Calculated properties

- tolbachite (CuCl₂): r²SCAN+rVV10 bulk over shear modulus 1.84, longitudinal sound speed 3.36 km/s, transverse sound speed 1.88 km/s, mean sound speed 2.10 km/s, Debye temperature 226 K, minimum lattice thermal conductivity 0.52 W/(m K)
- Ti₂VO₃(PO₄) (P1): r²SCAN+U bulk over shear modulus 2.49, longitudinal sound speed 7.51 km/s, transverse sound speed 3.84 km/s, mean sound speed 4.30 km/s, Debye temperature 561 K, minimum lattice thermal conductivity 1.6 W/(m K)
- CaLaZnGe (F-43m): r2SCAN meta-GGA (remark: metallic, and in good metals electrons carry most of the heat) bulk over shear modulus 1.75, longitudinal sound speed 4.19 km/s, transverse sound speed 2.38 km/s, mean sound speed 2.65 km/s, Debye temperature 269 K, minimum lattice thermal conductivity 0.58 W/(m K)
- SrRh₃Si₂ (P6/mmm): r2SCAN meta-GGA (remark: metallic, and in good metals electrons carry most of the heat) bulk over shear modulus 1.81, longitudinal sound speed 6.05 km/s, transverse sound speed 3.41 km/s, mean sound speed 3.80 km/s, Debye temperature 443 K, minimum lattice thermal conductivity 1.1 W/(m K)
- TaMnCoAl (F-43m): r2SCAN meta-GGA bulk over shear modulus 1.57, longitudinal sound speed 6.37 km/s, transverse sound speed 3.74 km/s, mean sound speed 4.15 km/s, Debye temperature 527 K, minimum lattice thermal conductivity 1.4 W/(m K)
- TiNb₂Mo (Immm): r2SCAN meta-GGA (remark: metallic, and in good metals electrons carry most of the heat) bulk over shear modulus 3.43, longitudinal sound speed 5.47 km/s, transverse sound speed 2.50 km/s, mean sound speed 2.82 km/s, Debye temperature 326 K, minimum lattice thermal conductivity 0.88 W/(m K) [experiment: TiNb2Mo (alloy, Im-3m): Debye temperature 322 K (calorimetric, T^3 term of low-temperature heat capacity)]
- MgAg₁₂Al₆ (R-3): r2SCAN meta-GGA (remark: metallic, and in good metals electrons carry most of the heat) bulk over shear modulus 3.23, longitudinal sound speed 4.34 km/s, transverse sound speed 2.03 km/s, mean sound speed 2.29 km/s, Debye temperature 267 K, minimum lattice thermal conductivity 0.72 W/(m K)
- PdCu₆Sn (P-6m2): r2SCAN meta-GGA (remark: metallic, and in good metals electrons carry most of the heat) bulk over shear modulus 3.80, longitudinal sound speed 4.57 km/s, transverse sound speed 2.01 km/s, mean sound speed 2.27 km/s, Debye temperature 287 K, minimum lattice thermal conductivity 0.86 W/(m K)